* NbTaO4 [#4], (001) face: DFT-r2SCAN ionization energy 4.95 eV
* K4CdSF4 [I4/mmm], (112) surface: DFT-r2SCAN (remark: perhaps lowered by a distortion) specific surface energy 0.27 J m⁻²
* Co2Cu4K2S5 [#139], double counting: fixed, bands: r2scan, kelvin: 600: r2SCAN+DMFT at 600 K with a fixed double counting, paramagnetic paramagnetic DMFT band gap 0.0 eV
* Mg3SeS2 [#9]: diffusion Monte Carlo on cohesion (with LDA's fixed nodes) diffusion Monte Carlo cohesive energy 3.81 eV/atom
* Cr5B4 [P-4m2]: DFT-r2SCAN V/N 8.7 Å^3/atom
* AlGaMn4C2 [#187]: DFT-r2SCAN magnetic moment per atom 0.00 μB per atom
* SnPb3AuRb2Cs [#31]: r2SCAN+rVV10 crystallographic density Dx 6.40 g/cm3, signed distance to the hull of all other phases (positive above) -4 meV/atom, cohesive energy per atom 2.74 eV/atom
* HfPd2O6 [#164]: DFT-r2SCAN V/N 12.3 Å^3/atom
* SnZr2Se5 [#156]: r2SCAN+rVV10 V/N 26.8 Å^3/atom
* RuCa2O5 [#2]: DFT-r2SCAN calculated direct band gap 0.34 eV
* AuPS4 [P-1]: a fit to the RPA's screening (on r2SCAN's bands) inverse range of the dielectric screening 1.20 Å⁻¹
* NaSrAs [P4/nmm]: DFT-r2SCAN crystallographic density Dx 3.75 g/cm3, signed distance to the hull of all other phases (positive above) 26 meV/atom, cohesive energy per atom 2.96 eV/atom
* LiInI4 [P21/c]: r2SCAN+rVV10 V/N 37.8 Å^3/atom [measured: volume 40.04 Å³/atom (diffraction)]
* La2Cr2B3 [P-42m]: DFT-r2SCAN crystallographic density Dx 5.28 g/cm3, signed distance to the hull of all other phases (positive above) 163 meV/atom, cohesive energy per atom 4.96 eV/atom, DOS at EF 0.32 per eV per atom
* SnMnZn2Cu2O6 [#6]: r2SCAN+U formation energy per atom -1.54 eV/atom
* Ti2CN4 [P1]: r2SCAN+rVV10 V/N 12.4 Å^3/atom
* CoFeHfH3 [#5]: DFT-PBEsol magnetic moment per atom 0.00 μB per atom
* BaHgSnTe4 [Ama2]: G0W0 from r2SCAN (with r2SCAN's spin-orbit coupling added) smallest direct bandgap in single-shot GW (G₀W₀) with spin–orbit effects 1.39 eV, calculated difference between the direct and fundamental band gaps (G0W0+SOC) 0.17 eV
* NbTi2NiN5 [#8]: DFT-r2SCAN calculated direct band gap 0.41 eV
* CaLiSeI [#186]: DFT-r2SCAN crystallographic density Dx 3.61 g/cm3, signed distance to the hull of all other phases (positive above) 69 meV/atom, cohesive energy per atom 3.65 eV/atom
* Au4Fe [#12]: DFT-r2SCAN formation energy per atom 0.07 eV/atom
* Mo2WN6 [#189]: DFT-r2SCAN modulus of elasticity in shear 225 GPa, modulus of elasticity 559 GPa
* thallium antimony sulfide (TlSbS2) [#166]: r2SCAN+rVV10 magnetic moment per atom 0.00 μB per atom
* rutile MgF2 [P42/mnm]: diffusion Monte Carlo on cohesion (with LDA's fixed nodes) diffusion Monte Carlo cohesive energy 4.99 eV/atom [measured: cohesive energy 4.91 eV per atom (heats of formation)]